1. ordered CdS0.25Se0.75 [#156], Bi_Se defect (site 2 of 3), site fraction 1/12: DFT-PBEsol substitutional energy 2.40 eV
2. LaCu2Sn2 [#129], (100) facet, thickness t = 6.7 Å: DFT-PBEsol work function 4.02 eV
3. CSi2 [#164]: DFT-PBEsol V/N 12.8 A^3/atom
4. antifluorite Be2B [#225], neutral N_i defect, 48-atom simulation cell: MS2 mean density of states in a window of roughly ±0.4 eV centred on EF 0.218 states/eV per atom
5. zinc-blende ZnSe [#216], (110) facet, thickness t = 18.3 Å: DFT-PBE E_vac − E_CBM 4.19 eV; vs experimental value: electron affinity = 4.12 eV ((110) face, photoemission ionisation energy minus band gap)
6. TaNb2CN2 [#71]: PET-MAD-S 1.6 (machine-learned potential) V/N 11.0 A^3/atom
7. PbSnO2 [P4mm]: rev-vdW-DF2 V/N 19.0 A^3/atom
8. ordered GaTe0.5S0.5, freestanding sheet: r²SCAN+rVV10 (remark: doubtful) E_vac − E_CBM 3.75 eV
9. β-Sn3N4 [P63/m]: DFT-PBEsol (remark: doubtful: the gap is so narrow that the bands may be crossed or inverted) theoretical E_gap 0.12 eV; vs experimental value: Sn3N4 (γ, spinel, Fd-3m): band gap = 1.55 eV
10. BaSiN2 [#64]: PET-MAD-S 1.6 (machine-learned potential) V/N 15.2 A^3/atom; vs experimental value: volume = 15.09 Å³/atom (150 K, diffraction)
11. GeSiN2O [#4], (100) facet, thickness t = 14.4 Å: PBE0@PBE theoretical direct band gap 5.297 eV
12. InGaSSe [P-3m1]: PBE+D3(BJ) theoretical direct band gap 0.641 eV
13. ordered Si1.5Ge0.5CO2 [#5], freestanding sheet, 2-layer-thick film: PBE+D3(BJ) theoretical direct band gap 1.747 eV
14. As2Se3 [#12], freestanding sheet, 1 layer thick: rev-vdW-DF2 (remark: doubtful: it includes the strain energy of another functional's geometry) ΔEf -0.03 eV atom⁻¹
15. ordered Ga0.5Al0.5P [#160], (11-20) facet, thickness t = 5.8 Å: PET-MAD-S 1.6 (machine-learned potential) E_surf 1.00 J m⁻²
16. GeSb2SeTe3 [#160]: rev-vdW-DF2 (remark: doubtful: the gap is so narrow that the bands may be inverted) reciprocal of the direction-averaged inverse hole effective mass 0.274 m0